In experiments on unstrained MgCu2SiS4 (Pmn21), the band gap is 3.2 eV (powder, UV/Vis/NIR diffuse reflectance). Calculations on MgCu2SiS4 in Pmn21 (+1.5% biaxial strain in the (100) plane) with TASK yield a theoretical band gap E$_{g}$ of 2.97 eV. Calculations on CaB2O3F2 in P31m with DD-RSH-CAM yield a theoretical band gap E$_{g}$ of 11.23 eV. With DFT-r2SCAN, we obtain for PdCo$_{2}$PtGe$_{2}$ in Amm2 a theoretical band gap E$_{g}$ of 0.00 eV. With HSE12s+SOC, we obtain for Ba2Pd6GeAs in R-3m a theoretical band gap E$_{g}$ of 0.00 eV. With DFT-r2SCAN, we obtain for WIr$_{5}$ in Amm2 ((100) biaxial strain, ε$_{∥}$ = +2.4%, ε$_{⊥}$ = 0) a theoretical band gap E$_{g}$ of 0.00 eV. Calculations on WHfS2Se2 in P3m1 with optB88-vdW yield a theoretical band gap E$_{g}$ of 0.00 eV. With rSCAN, we obtain for K$_{6}$ZnCdH$_{10}$ in I-42m (under biaxial strain of -2% in the (001) plane) a theoretical band gap E$_{g}$ of 4.00 eV. In experiments on YNbO4 (C2/c), the band gap is 4.55 eV (monoclinic fergusonite, powder, UV-vis diffuse reflectance). With DFT-HSE06, we obtain for fergusonite YNbO4 in C2/c a theoretical band gap E$_{g}$ of 5.27 eV. Calculations on Cd$_{6}$S$_{5}$Te in R3 with DFT-HSE06 yield a theoretical band gap E$_{g}$ of 1.90 eV. Calculations on Y$_{5}$Ga$_{3}$N$_{8}$ in C222 with DD-RSH-CAM yield a theoretical band gap E$_{g}$ of 2.07 eV. Calculations on Ge$_{2}$Zn$_{2}$S$_{3}$Te in Cm (constrained to the Ge$_{2}$Sn$_{2}$S$_{3}$Te lattice) with DFT-HSE06 yield a theoretical band gap E$_{g}$ of 1.24 eV. With r²SCAN+rVV10, we obtain for Zr$_{3}$VSe$_{8}$ in R-3m a theoretical band gap E$_{g}$ of 0.00 eV. With DFT-HSE06, we obtain for Ni$_{8}$Sb$_{2}$P in C2/m (constrained to the Ni$_{8}$As$_{2}$P lattice) a theoretical band gap E$_{g}$ of 0.00 eV. With DFT (LDA), we obtain for Sn$_{2}$PbCdSe$_{4}$ in Cmmm a theoretical band gap E$_{g}$ of 0.00 eV. With SCAN, we obtain for CoPtAs in P4/nmm a theoretical band gap E$_{g}$ of 0.00 eV. With HSE03, we obtain for AgIn4AlSe8 in P-42m a theoretical band gap E$_{g}$ of 1.15 eV. With HSEsol, we obtain for Mg$_{2}$Ge$_{2}$BiSb$_{3}$ in C2 a theoretical band gap E$_{g}$ of 0.55 eV. Calculations on Ag$_{3}$InP$_{2}$O$_{8}$ in C2/m (under biaxial strain of +1.5% in the (001) plane) with DFT (LDA) yield a theoretical band gap E$_{g}$ of 1.20 eV. With HSE06+D3(BJ), we obtain for V$_{2}$MoS$_{8}$ in Cmm2 a theoretical band gap E$_{g}$ of 0.00 eV. Calculations on Li$_{2}$Ta$_{2}$Se$_{3}$S in P3m1 with DFT-PBEsol yield a theoretical band gap E$_{g}$ of 0.62 eV. With WC, we obtain for Ca$_{2}$Co$_{3}$Cd in R-3m (parallel spin configuration) a theoretical band gap E$_{g}$ of 0.00 eV. Calculations on Pb$_{2}$La$_{2}$ZnW$_{2}$O$_{12}$ in R-3 with HSE12s yield a theoretical band gap E$_{g}$ of 4.04 eV. With DFT-HSE06, we obtain for Fe4Pt6CoNi in P4/mmm (at 6 GPa) a theoretical band gap E$_{g}$ of 0.00 eV. Calculations on SiP2O6F2 in P-3 (-0.75% biaxial strain in the (0001) plane) with DFT (LDA) yield a theoretical band gap E$_{g}$ of 6.70 eV.